Computed values

DFT (r2SCAN) run on Hf₈N₇ (Fm3̄m), non-spin-polarized finished: enthalpy of formation = -1.77 eV/atom
DFT (r2SCAN) run on NaGeSb (P6₃mc), (101̄0) face finished: surface formation energy = 0.57 J m-2
r2SCAN, harmonic run on CuHg₂BSe₄ (I4̄) finished: frequency of the lowest-lying optic mode at the Brillouin-zone centre (r²SCAN, imaginary taken as negative) = 27 cm^-1, r2SCAN wavenumber of the highest optical mode at Γ excluding the non-analytical term = 537 cm^-1, softest cell-doubling zone-boundary phonon in r2SCAN (imaginary frequencies given as negative) = 23 cm^-1, max. imag. phonon freq. (r2SCAN, listed as negative, 0 if none) = 0 cm^-1, upper limit of the r2SCAN phonon spectrum = 556 cm^-1, ⟨ω_ph⟩ (r2SCAN) = 173 cm^-1
r2SCAN+rVV10 run on La₁₆CoCu₁₅Sb₃₂ (I4̄2m) finished: mean atomic volume = 24.8 Å3/atom
RPBE run on Mg2SbN (P63/mmc), (0001) surface finished: H adsorption energy (RPBE) = -0.33 eV
DFT (r2SCAN) run on Pd6SnSbTe (I4mm) finished: K_0 = 113 GPa
DFT (r2SCAN) run on ordered CoGa₀.₅Al₀.₅ (P4/mmm) finished: rigidity modulus = 107 GPa, tensile modulus = 270 GPa
DFT (r2SCAN) run on Pb₂ZrTiO₆ (PZT 50/50) (P4mm), interstitial S (Sᵢ) finished: total magnetic moment of the cell with one extra S atom relative to the pristine cell = 0.00 μ_B
r2SCAN, harmonic run on Sr₃Al₂O₆ (tristrontium aluminate) (I4/mmm) finished: frequency of the lowest-lying optic mode at the Brillouin-zone centre (r²SCAN, imaginary taken as negative) = 100 cm^-1, r2SCAN wavenumber of the highest optical mode at Γ excluding the non-analytical term = 739 cm^-1, softest cell-doubling zone-boundary phonon in r2SCAN (imaginary frequencies given as negative) = 59 cm^-1, max. imag. phonon freq. (r2SCAN, listed as negative, 0 if none) = 0 cm^-1, upper limit of the r2SCAN phonon spectrum = 767 cm^-1, ⟨ω_ph⟩ (r2SCAN) = 345 cm^-1
DFT (r2SCAN) run on CuZr₄S₈ (F4̄3m) finished: enthalpy of formation = -1.66 eV/atom
the study of adsorption in HSE06 (starting from r2SCAN's structures) run on Sc₂HfN₃ (P3̄m1), (112̄2) face finished: H adsorption energy (HSE06) = -1.47 eV, S adsorption energy (HSE06) = -3.89 eV, E_ads(H) − E_ads(S) (HSE06) = 2.42 eV
DFT (r2SCAN) run on HoNiIn (P-62m), no spin finished: crystallographic density D_x = 9.56 g/cm3, electronic density of states at the Fermi level N(E_F) = 0.872 per eV per atom
DD-r2SCANH run on tetragonal calcium titanate perovskite finished: computed bandgap = 4.25 eV [experiment: CaTiO3 (Pnma): band gap = 3.24 eV (powder, diffuse reflectance)]
DFT (r2SCAN) run on L12 Pd₃Au (Pm3̄m), (100) face finished: surface formation energy = 1.63 J m-2
DFT (r2SCAN) run on Cu₁₉Sn₁₆ (P1), (11̄0) face finished: surface formation energy = 0.89 J m-2
r2SCAN+rVV10, against HSE06's band edges run on RhSe₂Cl₇ (P2₁/c), substitutional As on the Se site (As_Se) finished: ionisation energy of the defect's deepest level with respect to the closer band edge = 1.41 eV, donor level below the CBM = 1.94 eV, dopant acceptor ionization energy E_A − E_V = 1.84 eV